Computed values

Formula, Symmetry, System, Method, Remark, Result, observed
tetragonal Hf3NbO8, P-4m2, biaxially strained by +0.8% in the (110) plane, r²SCAN, -, atomic volume 11.0 Å³/atom, -
inverse perovskite Ti3AlN, -, biaxially strained by +0.75% in the (001) plane, WC, -, strain energy per atom 0.497 meV per atom; mean biaxial stress (tension positive) 1.233 GPa, -
hexagonal Ti3AlC2, P63/mmc, "under biaxial strain of +1.5% in the (0001) plane, other dimensions fixed", PBEsol, -, mean nearest-neighbour distance 2.235 Å; minimum first-shell coordination distance d_min of C 2.076 Å; first-shell C bond distance (max.) 2.199 Å, -
orthorhombic Bi2O5, Cmmm, -, PBEsol, -, atomic volume 16.9 Å³/atom, -
orthorhombic MgZn2Te3, Imm2, -, LAK, -, harmonic mean of the directional hole effective masses 0.311 m_0, -
ZnO, P42/mnm, -, GW (G0W0@PBE), -, calculated lowest direct bandgap 1.923 eV, ZnO (P63mc): band gap = 3.2 eV (300 K)
rhombohedral CaBi2SnO6, R-3, biaxially strained by -0.75% in the (0001) plane, HSE06, -, calculated lowest direct bandgap 3.901 eV, -
hexagonal LiAuS, P63/mmc, -, PBE+D3(BJ), doubtful: it relaxed to a cell whose proportions differ from the given one's by over 8%; without LO-TO splitting, highest phonon wavenumber at q = 0 (without LO–TO splitting) 315 1/cm, -
NiPS3, -, two-dimensional crystal, PBEsol, not the ground state, max. atomic spin moment m_s 1.066 μ_B, -
MnZnO2, Pmc21, -3% biaxial strain in the (001) plane, PBE, -, first-shell O bond distance (max.) 2.047 Å; out-of-plane strain normal to (001) 3.251 %, -
trigonal PdAu2Bi, P3m1, at 8 gigapascals, r²SCAN, doubtful, lattice constant c 8.668 Å; mean nearest-neighbour distance 2.766 Å, -
rhombohedral YSc2GaN4, R-3m, "R-3m-ordered, unlike-pair fraction 20%", PBEsol, doubtful: it includes the strain energy of another functional's geometry, ΔH_f -1.49 eV/atom, -
h-WO3, P6/mmm, -, rev-vdW-DF2, -, calculated energy band gap 0.59 eV, "WO3 (P6/mmm): band gap = 2.81 eV (nanostructure, UV-vis diffuse reflectance)"
InGaS3, R3c, -3% biaxial strain in the (0001) plane, PBE0, -, calculated lowest direct bandgap 2.204 eV, unstrained InGaS3 (P61): band gap = 2.73 eV (imaging spectroscopic ellipsometry)
B1 AgCl, -, -, PET-OMat-S+D3(BJ) (machine-learned potential), -, atomic volume 20.8 Å³/atom, volume = 21.33 Å³/atom (diffraction)
cubic double perovskite Ba2YNbO6, -, biaxially strained by -1% in the (111) plane, rev-vdW-DF2, -, calculated energy band gap 2.89 eV, "unstrained Ba2YNbO6 (Fm-3m): band gap = 3.8 eV (powder, diffuse reflectance)"